| Crystal | Space group | Case | observed | Theory | Result |
|---|---|---|---|---|---|
| TiCuAl2 | P-6m2 | - | - | EAM (force field) | bulk modulus K 85 GPa |
| ordered Sc$_{0.5}$Ga$_{0.5}$N | P3m1, no. 156 | 10 GPa | - | RPBE | calculated lowest direct band-gap energy E$_{dir}$ 2.481 eV |
| AlTa$_{2}$Ti | P4/mmm, no. 123 | - | - | DFT-r2SCAN | density of states within about 0.2 eV of the Fermi energy 1.084 states/eV per atom; average Fermi velocity 2.983 10⁵ m/s; direction-averaged Drude plasma frequency 4.541 eV; Drude plasma frequency for light polarized in the basal plane 4.184 eV; bare c-axis plasma frequency ω$_{p}$,c 5.182 eV; mean ρ$_{0}$ × λ over crystal directions 8.557 10⁻¹⁶ Ω m² |
| MgO | Fm-3m | - | a = 4.211 Å (periclase, powder, from sulfate calcined at 1200-1500 C, 30 nm crystallites), density = 3.58 g/cm³ (periclase, 298 K) | DFT-PBEsol | lattice constant a 4.210 Å; density 3.589 g/cm3; mean nearest-neighbour (NN) spacing 2.105 Å; average nearest-neighbor distance around Mg (CN = 6) 2.105 Å |
| CsHgF3 | Pm-3m | on the lattice of CsCdF3 | - | DFT (LDA) | calculated lowest direct band-gap energy E$_{dir}$ 2.972 eV |
| chalcopyrite InCuTe$_{2}$ | - | 3 GPa | InCuTe2 (I-42d) at ambient pressure: volume = 29.33 Å³/atom (diffraction) | DFT (LDA) | V/N 27 Å³ per atom |
| Ti$_{2}$CGe MAX phase | - | +1% isotropic strain within the (0001) plane | - | DFT-PBEsol | out-of-plane strain ε$_{⊥}$ for the (0001) orientation -0.655 % |
| NiRuGe$_{2}$ | P4/mmm, no. 123 | - | - | DFT-r2SCAN | lowest zone-centre optic mode frequency (negative when imaginary) 98.76 1/cm |
| WSTe | F-43m | - | - | DFT (LDA) | density of states within about 0.4 eV of the Fermi energy 0.621 states/eV per atom |
| quartz (SiO$_{2}$) | P3$_{1}$21, no. 152 | -1.5% isotropic strain within the (0001) plane | unstrained SiO2 (quartz, P3121): a = 4.9, c = 5.4 Å (single crystal); unstrained SiO2 (β-quartz (low-temperature form, trigonal), P3121): density = 2.65 g/cm³ (293 K) | DFT-PBEsol | lattice constant a 4.884 Å; unit-cell parameter c 5.467 Å; density 2.650 g/cm3; mean nearest-neighbour (NN) spacing 1.620 Å; min. O–1NN distance 1.620 Å; longest center-to-vertex distance in the O coordination polyhedron 1.625 Å |
| fluorite-type LuH2 | Fm-3m | at 8 GPa | - | DFT-PBEsol | density of states within about 0.2 eV of the Fermi energy 0.183 states/eV per atom; average Fermi velocity 7.374 10⁵ m/s; direction-averaged Drude plasma frequency 5.317 eV; mean ρ$_{0}$ × λ over crystal directions 13.10 10⁻¹⁶ Ω m² |
| K$_{2}$HF | P4/mmm, no. 123 | - | - | PET-OMAD-S (machine-learned potential) | bulk modulus K 21 GPa |
| Sn$_{2}$Rh$_{3}$S$_{2}$ | R-3m, no. 166 | lattice parameters set to Ni$_{3}$Sn$_{2}$S$_{2}$ values | - | DFT-PBEsol | mean nearest-neighbour (NN) spacing 2.391 Å; average distance from the Rh site to its 2 nearest neighbors 2.273 Å |
| HfSiC$_{2}$ | P3m1, no. 156 | ε_[1-100] = -1.6%, uniaxial | - | DFT-r2SCAN | electron effective mass m* 0.34 m0 |
| B2 ZnCu | - | - | bulk modulus = 116 GPa | DFT-PBE | bulk modulus K 114 GPa |
| CrV | Pm-3m, no. 221 | - | - | SevenNet-l3i5 (machine-learned potential) | enthalpy of mixing ΔH$_{mix}$ with respect to pure Im-3m vanadium and Im-3m chromium -141.3 meV atom⁻¹ |